DFT results

crystal, symmetry, case, functional, computed E_gap [eV], measured
TiCrIrZn, No. 216, uniaxially strained by -1% along [001], optB88-vdW, 0.00, -
ordered In₀.₂Ga₀.₈N, No. 8, at 6 GPa, DFT-HSE06, 2.40, "In0.2Ga0.8N (alloy, P63mc): band gap = 2.66 eV (film, 45 nm, band-edge photoluminescence peak)"
Ca6TaSO7, F-43m, -, DFT-PBEsol, 0.00, -
Ti2Mn2Ir2AlGe, P-4m2, -, optB86b-vdW, 0.00, -
C₈H₁₈N₂S₄, No. 12, -, HSE12s, 2.94, -
IrMoO₅, No. 51, -, DFT-HSE06, 0.00, -
MnFe₈Pd₂Ni, No. 25, uniaxially strained by -1.2% along [001], DFT-HSE06, 0.00, -
C₃H₅N₉, No. 2, under biaxial strain of -1.5% in the (001) plane, GW (G0W0 from HSE06), 6.74, -